{"formula": "cobalt aluminum silicide (Co4Al3Si)", "sg": "P4/mmm, tetragonal", "xc": "optPBE-vdW", "formation energy [eV/atom]": -0.6}
{"formula": "C11H20N2Te3", "sg": "P1, triclinic", "xc": "r²SCAN+D3(BJ)", "remark": "doubtful: it includes the strain energy of another functional's geometry", "formation energy [eV/atom]": 0.0}
{"formula": "lanthanum tin oxide (La6Sn3O2)", "sg": "I4/mmm, tetragonal", "case": "+2.4% (001) biaxial strain", "xc": "r2SCAN meta-GGA", "cell length a [Å]": 5.038, "cell parameter along the c axis [Å]": 26.13, "density [g/cm³]": 6.115, "mean NN distance [Å]": 2.723, "minimum first-shell distance around La [Å]": 2.395, "distance from La to its farthest first-shell neighbor [Å]": 2.579}
{"formula": "ruthenium zirconium nitride (RuZr2N)", "sg": "Immm, orthorhombic", "xc": "DFT (PBEsol)", "N(E) within ~0.2 eV of EF [states/eV per atom]": 0.945, "average Fermi velocity [10⁵ m/s]": 2.630}
{"formula": "C3Se8", "sg": "P-1", "xc": "r²SCAN+D3(BJ)", "cell length a [Å]": 4.492, "lattice parameter b [Å]": 9.665, "cell parameter along the c axis [Å]": 12.40, "density [g/cm³]": 4.252, "mean NN distance [Å]": 1.905, "minimum first-shell distance around C [Å]": 1.354}
{"formula": "sodium silver arsenide (Na3Ag3As2)", "sg": "R-3m, rhombohedral", "case": "uniaxially strained by +2.4% along [1-100]", "xc": "DFT (PBEsol)", "total energy per atom referenced to zero strain [meV atom⁻¹]": 1.283, "uniaxial tensile stress (negative in compression) [GPa]": 0.799}
{"formula": "Mo-W-Al compound MoW2Al6", "sg": "C222, orthorhombic", "case": "external pressure of 6 GPa", "xc": "r2SCAN meta-GGA", "mean atomic volume [Å³/atom]": 15}
{"formula": "AsS", "sg": "C2/c, monoclinic", "xc": "HSE06+D3(BJ)", "computed bandgap energy [eV]": 2.1, "expt.": "AsS (P21/c): band gap = 2.4 eV (single crystal, photoconductivity threshold)"}